First-principles data

Calculations on beta-AgVO3 (space group Cm) with r2SCAN+rVV10 yield a volume of 12.2 Å³/atom. When AgVO3 (C2/c) is measured, the volume is 14.08 Å³/atom (diffraction).
Calculations on pyrite-type MgSe2 (space group Pa-3) with HSE06 yield a volume of 22.5 Å³/atom.
Calculations on SrV10O15 (space group Cmce) with r2SCAN+U yield a volume of 10.7 Å³/atom. Experimentally, it has a volume of 10.29 Å³/atom (diffraction).
With r2SCAN+rVV10, we obtain for LuYO2(O2) (space group P3m1) a volume of 13.1 Å³/atom.